Experiment gives GeTe (R3m) a shear modulus of 20 GPa (resonant ultrasound spectroscopy at room temperature) and a Young's modulus of 50.9 GPa (resonant ultrasound spectroscopy at room temperature). According to r2SCAN+D4, GeTe (No. 62) has an elastic shear modulus of 13 GPa and a tensile modulus of 34 GPa. At the r2SCAN+rVV10 level, Hf2NbTe2 (I4/mmm) shows an elastic shear modulus of 38 GPa and a tensile modulus of 95 GPa. According to r²SCAN, the magnesium cadmium zinc oxide Mg₃₀CdZnO₃₂ (No. 123) has an elastic shear modulus of 127 GPa and a tensile modulus of 303 GPa. At the r2SCAN+rVV10 level, Mg₅SbI₄ (No. 87) shows an elastic shear modulus of 7 GPa and a tensile modulus of 20 GPa. At the r²SCAN level, NbO(AsO₄) (No. 85) shows an elastic shear modulus of 54 GPa and a tensile modulus of 124 GPa. At the r²SCAN level, MgHgGe₂P₄ (No. 82) shows an elastic shear modulus of 38 GPa and a tensile modulus of 97 GPa. According to r²SCAN, ZrSnTe4 (Cmc21) has an elastic shear modulus of 13 GPa and a tensile modulus of 31 GPa. According to r²SCAN, the Ti-Ni-Cu compound TiNi₂Cu (No. 59) has an elastic shear modulus of 72 GPa and a tensile modulus of 192 GPa.